DFT results

Calculations on WMo3S6Se2 (space group Pmm2) with PBE+rVV10L yield a directional harmonic mean hole mass ⟨1/m_h*⟩⁻¹ of 0.802 m_e.
With DFT-PBE, we obtain for argutite (GeO2) a ρ_calc of 5.928 g cm⁻³, a mean nearest-neighbor separation of 1.903 Å, a lattice constant a of 4.488 Å, a c of 2.911 Å and an avg. NN distance at the Ge site (6 neighbors) of 1.918 Å. When it is measured, the density is 6.239 g/cm³ (tetragonal, 298 K) and a = 4.396 Å (298 K, X-ray powder diffraction).
Calculations on W3MoS6Se2 (space group Cm, monoclinic) with PBE+D3(BJ) yield an average volume per atom of 18 A^3/atom.
Calculations on Al2CuNi (space group R3m, rhombohedral) (lattice parameters set to AgCuAl2 values) with DFT-PBE yield a mean nearest-neighbor separation of 2.591 Å and an avg. NN distance at the Ni site (12 neighbors) of 2.733 Å.
With PET-OMat-S (machine-learned potential), we obtain for L10 PdNi (space group P4/mmm) an isotropic shear modulus μ (Hill approximation) of 65.79 GPa, a Young's modulus E in the Hill approximation of 175.4 GPa, an elastic stiffness c11 of 267.5 GPa, an elastic stiffness c12 of 106.9 GPa, an elastic stiffness c13 of 154.6 GPa and an elastic stiffness c33 of 211.5 GPa.
With rev-vdW-DF2, we obtain for fluorite CaF2 an electron band mass of 0.55 m_e.
Calculations on ZrSiO4 (space group F-43m) with DFT-PBE yield a lowest zone-centre optic mode frequency (negative when imaginary) of 43.25 cm⁻¹.
Calculations on CdHgSTe (space group R3m) (+3% biaxial strain in the (0001) plane) with DFT (r2SCAN) yield a strain energy E_s of 12.40 meV per atom and an average in-plane stress (σ_xx + σ_yy)/2 (tensile > 0) of 2.092 GPa.
Calculations on AlRu2Mn (space group I4/mmm, tetragonal) (-1% biaxial strain parallel to (001)) with DFT-PBEsol yield a calculated energy band gap of 0.0 eV.
Calculations on HfZrSi2N4O2 (space group P1) with LDA+U yield an electron band mass of 1.17 m_e.
With DFT (LDA), we obtain for Ti3LiSe6 (space group P-3m1, trigonal) (+2.4% biaxial strain parallel to (0001)) a near-Fermi-level density of states (DOS, window half-width ≈ 0.2 eV) of 0.492 states/eV per atom.
With SevenNet-0 (machine-learned potential), we obtain for α-WB (space group I41/amd) (-2% uniaxial strain along [110]) an average volume per atom of 11 A^3/atom. As measured, unstrained WB (I41/amd) has a volume of 10.27 Å³/atom (diffraction).
Calculations on fluorite-type CoSi2 (space group Fm-3m, cubic) with DFT-PBE (remark: without LO-TO splitting) yield a top zone-centre optical mode of 330 cm⁻¹.
Calculations on Fe8Zn3MnO16 (space group P-4m2, tetragonal) with DFT (r2SCAN) yield a magnetic moment per atom of 1.2 μB per atom.
Calculations on Sn2Cu3Ni3 (space group Amm2, orthorhombic) (+0.75% biaxial strain parallel to (001)) with DFT-PBEsol yield a lattice constant a of 4.278 Å, a unit cell dimension b of 5.396 Å, a c of 9.117 Å, a ρ_calc of 9.534 g cm⁻³, a mean nearest-neighbor separation of 2.543 Å and a minimum first-shell distance around Sn of 2.619 Å.
With r²SCAN+rVV10, we obtain for a 2D slab of SnSSe an IP of 6.5 eV.
With DFT-PBEsol, we obtain for V2Nb2CN3 (space group Imm2, orthorhombic) (ε_[001] = +1.5%, uniaxial) a near-Fermi-level density of states (DOS, window half-width ≈ 0.2 eV) of 0.499 states/eV per atom, a strain energy E_s of 2.969 meV per atom and a uniaxial tensile stress (negative in compression) of 6.770 GPa.
With revPBE, we obtain for In3BN4 (space group Pm, monoclinic) (remark: doubtful: it includes the strain energy of another functional's geometry) an E_f of 0.3 eV/atom.
Calculations on ZnHgPtGd (space group F-43m, cubic) with DFT-PBE yield an E_f of -0.5 eV/atom.
With DFT-PBEsol, we obtain for Sn2GeSi2 (space group Imm2) (+2.4% uniaxial strain along [100]) a calculated energy band gap of 0.0 eV.
With DFT-PBE, we obtain for Ni (space group Fm-3m, cubic) (ferromagnetically ordered) a near-Fermi-level density of states (DOS, window half-width ≈ 0.4 eV) of 1.540 states/eV per atom, a spin polarization P close to the Fermi level of -69.77 % and a maximum atom-resolved spin moment of 0.669 Bohr magnetons. Experiment gives Ni (fcc, Fm-3m) an ordered moment of 0.6 μB (for Ni, 0 K, neutron diffraction).
Calculations on Hf6AlBSb (space group P-6) with PET-OMat-S (machine-learned potential) yield an average volume per atom of 20 A^3/atom.
Calculations on SiSn (space group Fm-3m) with PET-OMAD-S (machine-learned potential) yield an E_f of 0.3 eV/atom.
With SCAN, we obtain for CdS (space group P63mc) (on the lattice of CdSe) a calculated smallest direct gap of 1.222 eV. In the lab, unstrained CdS (P63mc) shows a band gap of 2.42 eV (bulk).